A15 Ti3Ir / r2SCAN meta-GGA / volume per atom: 15.6 A^3/atom [expt.: volume 15.71 Å³/atom (diffraction)]
super-Cmcm InSb, uniaxial [001] strain of +1.2% / DFT (PBEsol) / N(E) within ~0.4 eV of EF: 0.378 states/eV per atom / strain energy: 0.900 meV atom⁻¹ / uniaxial tensile stress (negative in compression): 0.741 GPa
Be3 S5 Zn2 (R3m) / r2SCAN meta-GGA / theoretical Eg^dir: 3.746 eV
stannite Cu2HgGeS4 (I-42m) / DFT (PBEsol) (remark: without LO-TO splitting) / highest-frequency Γ mode without LO–TO splitting: 367 cm-1
Cs1 H1 K1 Sb1 (P3m1) / HSE06 hybrid DFT / lowest q = 0 optical phonon frequency ν_opt (minus sign if imaginary): 25.35 cm-1
Hg4 Mg1 Se5 (I-4) / r2SCAN meta-GGA / volume per atom: 28.8 A^3/atom
K2CaCdSb2 (P-4m2), +1.2% uniaxial strain along [100] / HSE06 hybrid DFT / lowest q = 0 optical phonon frequency ν_opt (minus sign if imaginary): 71.49 cm-1
Mg1 O1 Sc2 (R3m) / SevenNet-l3i5 (machine-learned potential) (remark: without LO-TO splitting) / highest-frequency Γ mode without LO–TO splitting: 392 cm-1
S2 Se2 Ta1 W1 (P3m1) / rVV10 / lowest q = 0 optical phonon frequency ν_opt (minus sign if imaginary): 19.16 cm-1
Cs1 Li1 S1 (R-3m) / DFT (PBEsol) / polycrystalline shear modulus in the Voigt-Reuss-Hill approximation: 3.94 GPa / Hill Young's modulus EH: 9.64 GPa / C11: 21.98 GPa / C12: 4.77 GPa / C13: 2.25 GPa
Cl3 Mo1 (R-3c) / PBEsol+SOC (remark: not the ground state) / maximum spin magnetic moment on a single atom: 2.436 μ_B / max. abs. orbital moment on a single atom: 0.053 μ_B
O4 Sc1 Ta1 (I-4m2), uniaxial [001] strain of -2.25% / DFT (PBEsol) / volume per atom: 13.0 A^3/atom
As1 Ga2 N1 (R3m) / r2SCAN meta-GGA / N(E) within ~0.2 eV of EF: 0.110 states/eV per atom / orientationally averaged ρλ figure of merit: 57.68 10⁻¹⁶ Ω m² / ab-plane ρ × λ: 46.01 10⁻¹⁶ Ω m² / (ρλ)_c: 117.1 10⁻¹⁶ Ω m²
Nb1 O8 Ta1 Y2 (P2) / HSEsol+SOC / volume per atom: 11.9 A^3/atom
In2GaAl2As5 (I-4m2) / PET-OMAD-S (machine-learned potential) / E_f: -0.30 eV atom⁻¹
Ca1 Cu1 Ga2 Si1 (Imm2) / mBEEF (remark: doubtful: it includes the strain energy of another functional's geometry) / E_f: -0.37 eV atom⁻¹